scheelite-type SrMoO4 (I41/a), (001) surface, 12.2 Å film by PBE0@PBE → E_vac − E_VBM 8.78 eV
LaLuO3 (Pnma), (100) face, 5.9 Å thick film by PBE → E_vac − E_VBM 5.06 eV
InGaAl2N4 (Cm), (010) face, 4.8 Å thick film by HSE06@PBE → E_vac − E_VBM 6.12 eV
ScSbSTe2 (R3m), 2D sheet, 1 ML by PBE+D3(BJ) (remark: doubtful) → E_vac − E_VBM 4.04 eV
rocksalt CsCl, (001) face, 10.3 Å thick film by PBE+D3 → E_vac − E_VBM 5.37 eV [expt.: CsCl (Pm-3m): ionisation energy 7.71 eV (photoelectric threshold)]
AlN, (10-10) face, 13.5 Å thick film by PBE → E_vac − E_VBM 5.63 eV [expt.: AlN (P63mc): ionisation energy 9.5 eV (air-exposed epitaxial film, unchanged after sputter and anneal, synchrotron ARUPS)]
ZnSe, (110) face, 10.0 Å thick film by PBEsol → E_vac − E_VBM 5.66 eV [expt.: ionisation energy 6.82 eV ((110) face)]
In2AlSb3 (P3m1), (11-20) surface, 9.1 Å film by PBE → E_vac − E_VBM 4.51 eV
LaSbTe (P4/nmm), (100) face, 4.4 Å thick film by LDA → E_vac − E_VBM 5.11 eV
Li3Al2GaO6 (C2/m), (010) surface, 4.3 Å film by HSE06@PBE → E_vac − E_VBM 6.72 eV
MgZn3O4 (Amm2), (010) surface, 7.9 Å film by PBE+D3(BJ) → E_vac − E_VBM 5.86 eV
PbSe (Cmcm), 2D sheet, 3L by PBE → E_vac − E_VBM 4.41 eV